DFT results

PET-MAD-S 1.6+D3(BJ) (machine-learned potential) gives SrBiBS4 (C2/m) (remark: without LO-TO splitting) a maximum zone-center phonon frequency (no LO-TO splitting) of 913 cm-1.
DFT-HSE06 gives a neutral P-site vacancy (site 2 of 3) in tetragonal InAl4P5 (I-4m2) (50 atoms/cell) a calculated maximum gap around the Fermi energy of 1.066 eV, a calculated gap between the highest occupied and lowest unoccupied levels of 0.731 eV, a total spin moment per cell of 1 μ_B and a max. atomic spin moment m_s of 0.041 μ_B.
DFT-PBEsol predicts that Bi on the Se site in a sheet of InGaSeTe (on 1 of 9 sublattice sites) (remark: doubtful) has a work function Φ of 5.40 eV.
When AlP (F-43m) is measured, the band gap is 2.5 eV. DFT-HSE06 predicts that cubic aluminum phosphide has a calculated maximum gap around the Fermi energy of 2.305 eV and a calculated gap between the highest occupied and lowest unoccupied levels of 2.305 eV.
SG4 gives Li on the Cu site in tetragonal Zr2CuTe4 (I41/amd) (on 1 of 4 sublattice sites) a D(E) averaged from about 0.4 eV below to about 0.4 eV above E_F of 0.463 states/eV per atom.
AM05 gives Te substituting for P in Sc2HfP2 (P4/mbm) (1 in 16) (remark: doubtful: it includes the strain energy of another functional's geometry) a substitutional energy of 1.62 eV.
DFT (LDA) predicts that a neutral O vacancy (site 1 of 3) in ScBi3O6 (P21/c) (40-atom cell, from the pure elements) (remark: doubtful: it includes the strain energy of another functional's geometry) has a formation energy of 3.67 eV.
DFT-HSE06 predicts that orthorhombic In3Al2P2As3 (Imm2) has a calculated direct gap E_g,dir of 1.462 eV.
DFT-r2SCAN predicts that tetragonal AgCd2BSe4 (I-4) has an elastic stiffness constant C33 of 79.70 GPa, an elastic stiffness constant C44 of 24.33 GPa, a Poisson's ratio from the Hill-averaged bulk and shear moduli of 0.354, a polycrystalline longitudinal sound velocity of 3.955 km s⁻¹, a polycrystalline shear wave velocity of 1.879 km s⁻¹ and an elastic Debye temperature θ_D of 218.5 K.
DD-r²SCANH gives Sc on the La site in monoclinic La2W3O12 (lanthanum(III) tungstate) (C2/c) (on 1 of 4 sublattice sites) a calculated maximum gap around the Fermi energy of 6.529 eV and a calculated gap between the highest occupied and lowest unoccupied levels of 6.529 eV.
optB88-vdW gives the (010) monoclinic RbGeF2Cl surface (P21/m) (thickness t = 18.0 Å) an electron affinity χ of 2.39 eV.
HISS predicts that the (100) tetragonal BaPd2SnSb surface (P4/nmm) (thickness t = 7.0 Å) has a work function Φ of 3.61 eV.
DFT-r2SCAN predicts that hexagonal TiCoGe (P63mc) has a unit-cell parameter a of 3.968 Å, a unit-cell edge length c of 6.084 Å, a mass density of 7.183 g/cm³, a mean nearest-neighbour (NN) spacing of 2.412 Å and a minimum interatomic distance of 2.369 Å.
DFT-PBEsol predicts that the (100) monoclinic Sc3Pd7 surface (C2/m) (thickness t = 14.1 Å) has a surface energy γ of 1.61 J/m2.
DFT-PBEsol gives Li4Ba2SrCaP4 (C2/m) an arithmetic mean of the Voigt and Reuss shear moduli of 33.33 GPa, an E_VRH of 80.48 GPa, an excess enthalpy over a mechanical mixture of P-3m1 Li2BaCaP2 and P-3m1 Li2BaSrP2 of 7.625 meV/atom, a Poisson's ratio from the Hill-averaged bulk and shear moduli of 0.207, a polycrystalline longitudinal sound velocity of 5.115 km s⁻¹ and a polycrystalline shear wave velocity of 3.109 km s⁻¹.
PET-OMat-S (machine-learned potential) predicts that a neutral Zn-on-La antisite in LaNi3Zn2 (P6/mmm) (36-atom cell, from the pure elements) has a formation energy of 0.84 eV.
PET-MAD-S 1.6 (machine-learned potential) gives tetragonal YRhAu2 (I-4m2) an arithmetic mean of the Voigt and Reuss shear moduli of 45.24 GPa, an E_VRH of 121.5 GPa, an elastic stiffness constant C11 of 167.6 GPa, an elastic stiffness constant C12 of 123.9 GPa, an elastic stiffness constant C13 of 100.4 GPa and an elastic stiffness constant C33 of 178.5 GPa.
DFT-r2SCAN gives a (10-10) slab of hexagonal Cu5Si (pentacopper silicide) (P-62m) (thickness t = 11.4 Å) a work function Φ of 4.53 eV.
DFT-PBEsol predicts that a (0001) film of Cu2Sn3 (about 13 Å thick, with In for the outermost Sn) has a calculated band gap E_g of 0.00 eV.
DFT-PBEsol predicts that the (11-20) trigonal NiAgCu2In2 surface (P3m1) (thickness t = 4.4 Å) has a work function Φ of 4.31 eV.
DFT-HSE06 predicts that Se on the P site (site 1 of 4) in rhombohedral In3GaP2As2 (R3m) (on 1 of 12 sublattice sites) (remark: doubtful: it includes the strain energy of another functional's geometry) has a substitutional energy of 0.28 eV.
rVV10 gives triclinic CrGe2F6 (P-1) a ΔE_f of -2.23 eV atom⁻¹.
DFT-PBEsol gives a neutral Sn-site vacancy (site 1 of 2) in rhombohedral Sn2Si6C7Ge (R3m) (48 atoms/cell) a D(E) averaged from about 0.4 eV below to about 0.4 eV above E_F of 0.169 states/eV per atom.
HSE12s gives the (110) monoclinic Li2CaI4 surface (C2/m) (thickness t = 13.0 Å) an electron affinity χ of 2.27 eV.